{"compound": "CSi5", "space_group": "Imm2", "method": "GGA-PBEsol", "remark": "without LO-TO splitting", "ω_max(Γ) [1/cm]": 749}
{"compound": "2H-silicon", "system": "-1.5% biaxial strain in the (0001) plane", "method": "r²SCAN", "remark": "without LO-TO splitting", "ω_max(Γ) [1/cm]": 528, "measured": "unstrained Si (4-layer polytype, P63/mmc): highest zone-centre phonon = 516 cm⁻¹ (powder, Raman at room temperature)"}
{"compound": "ordered ScSi₀.₅Ge₀.₅Se₃", "space_group": "R3", "method": "r2SCAN+D3(BJ)", "mean atomic volume [Å³ per atom]": 24}
{"compound": "Au₂AgZn", "space_group": "P4/mmm", "method": "WC", "formation energy per atom [eV atom⁻¹]": -0.2}
{"compound": "LaTeO3F", "space_group": "P-1", "system": "+1% uniaxial strain along [100], other dimensions held", "method": "r²SCAN", "mean nearest-neighbour distance [Å]": 2.031, "shortest Te–neighbor distance in the first coordination shell [Å]": 1.846, "longest center-to-vertex distance in the Te coordination polyhedron [Å]": 1.883}
{"compound": "Ta₄WRe", "space_group": "P4/mmm", "method": "HSEsol", "computed band gap [eV]": 0.0}
{"compound": "Ti₂ZrS₄Se₂", "space_group": "P3m1", "system": "-0.5% biaxial strain in the (0001) plane", "method": "r2SCAN+D3(BJ)", "lowest optical-branch frequency at the BZ center (negative for an imaginary mode) [1/cm]": 26.24}
{"compound": "RbZnAlBr₆", "space_group": "P312", "method": "r²SCAN", "electron band mass [m_0]": 0.40}
{"compound": "A15 Nb₃In", "system": "+1% biaxial strain in the (110) plane", "method": "r²SCAN", "ρ [g cm⁻³]": 8.720, "mean nearest-neighbour distance [Å]": 2.716, "shortest Nb–neighbor distance in the first coordination shell [Å]": 2.616, "longest center-to-vertex distance in the Nb coordination polyhedron [Å]": 3.311, "strain perpendicular to the (110) plane [%]": -1.821}
{"compound": "BAl₃Sb₄", "space_group": "R3m", "method": "r²SCAN", "mean atomic volume [Å³ per atom]": 27}
{"compound": "ordered Cs₀.₂₅Rb₁.₇₅Te", "space_group": "Pm", "method": "r²SCAN", "mean Cs–neighbor distance (4 nearest neighbors) [Å]": 3.716, "mean Rb–neighbor distance (4 nearest neighbors) [Å]": 3.775}
{"compound": "ordered GaP₀.₅As₀.₂₅Sb₀.₂₅", "space_group": "P3m1", "system": "-2% uniaxial strain along [1-100]", "method": "GGA-PBEsol", "ΔE vs. the undeformed cell [meV per atom]": 2.649, "longitudinal stress in uniaxial tension (+) or compression (−) [GPa]": -2.069}
{"compound": "ordered Sr₀.₇₅Ba₀.₂₅S", "space_group": "Pm3̄m", "method": "SevenNet-l3i5+D3(BJ) (machine-learned potential)", "formation energy per atom [eV atom⁻¹]": -2.3}
{"compound": "B4P3Sb", "space_group": "Amm2", "system": "+1.5% uniaxial strain along [001]", "method": "GGA-PBEsol", "lowest optical-branch frequency at the BZ center (negative for an imaginary mode) [1/cm]": 126.3, "direction-averaged lattice contribution to the thermal conductivity at room temperature [W/mK]": 154.5, "average κ_L at room temperature (isotopically pure) [W/mK]": 175.5}
{"compound": "Ti2CP", "space_group": "P63/mmc", "method": "MACE-MPA-0 (machine-learned potential)", "B_0 [GPa]": 195}
{"compound": "aluminum selenide (Al₂Se₃)", "space_group": "Imm2", "method": "PET-OMAD-S (machine-learned potential)", "mean atomic volume [Å³ per atom]": 25, "measured": "Al2Se3 (Cc): volume = 24.63 Å³/atom (diffraction)"}
{"compound": "ordered BeZn₁.₅Cd₀.₅SeSTe", "space_group": "P1", "method": "HSE", "B_0 [GPa]": 61}
{"compound": "AlB₃P₂As₂", "space_group": "Cmm2", "method": "HSE", "mean atomic volume [Å³ per atom]": 15}
{"compound": "ordered ZnS₀.₂₅Te₀.₇₅", "space_group": "I4̄2m", "method": "AM05", "mean atomic volume [Å³ per atom]": 26}
{"compound": "ordered BeHgSe₁.₅Te₀.₅", "space_group": "R3m", "method": "r²SCAN", "remark": "without LO-TO splitting", "ω_max(Γ) [1/cm]": 555}
{"compound": "ordered Cd₀.₂₅Zn₀.₇₅Te", "space_group": "P4̄m2", "system": "-0.8% biaxial strain in the (001) plane", "method": "GGA-PBEsol", "mean atomic volume [Å³ per atom]": 29}
{"compound": "Ba₂ScBiO₆", "space_group": "R3̄", "method": "optPBE-vdW", "electron band mass [m_0]": 0.55}
{"compound": "Na2NiSnTe4", "space_group": "I-4", "method": "MACE-MPA-0 (machine-learned potential)", "formation energy per atom [eV atom⁻¹]": -0.4}
{"compound": "KCdP", "space_group": "P6₃/mmc", "method": "vdW-DF", "formation energy per atom [eV atom⁻¹]": -0.5}